monoclinic Li3BN2 (C2/m, #12) | hybrid DFT (HSE06) | calculated smallest direct gap 5.10 eV
rhombohedral CsRb(BF4)2 (R-3m, #166) | hybrid DFT (HSE06) | calculated smallest direct gap 10.09 eV
cubic LiBa4Sb3O12 (Im-3m, #229) | hybrid DFT (HSE06) | calculated smallest direct gap 3.58 eV
CuIn5Se8 (F-43m) | hybrid DFT (HSE06) | calculated smallest direct gap 0.40 eV; vs experimental value: CuIn5Se8 (P-42m): band gap = 1.32 eV (film)
InTe-I | hybrid DFT (HSE06) | calculated smallest direct gap 0.38 eV; vs experimental value: band gap = 0.4 eV (tetragonal TlSe-type, 77 K, scanning tunnelling spectroscopy)
cubic rubidium silver scandium fluoride Rb2AgScF6 (Fm-3m, #225) | hybrid DFT (HSE06) | calculated smallest direct gap 5.47 eV
monoclinic ZrICl4 (C2/c, #15) | hybrid DFT (HSE06) | calculated smallest direct gap 0.23 eV
LiYS2 (R-3m) | hybrid DFT (HSE06) | calculated smallest direct gap 4.01 eV | theoretical density 3.28 g/cc | E_hull (compound itself excluded from the hull) -37 meV/atom